Calculated properties

r2SCAN+rVV10 gives HoOCl (holmium oxychloride) (R$\bar{3}$m, No. 166) a cell volume per atom of 18.8 Å³ per atom. In experiments on HoOCl (P4/nmm), the volume is 16.68 Å³/atom (diffraction).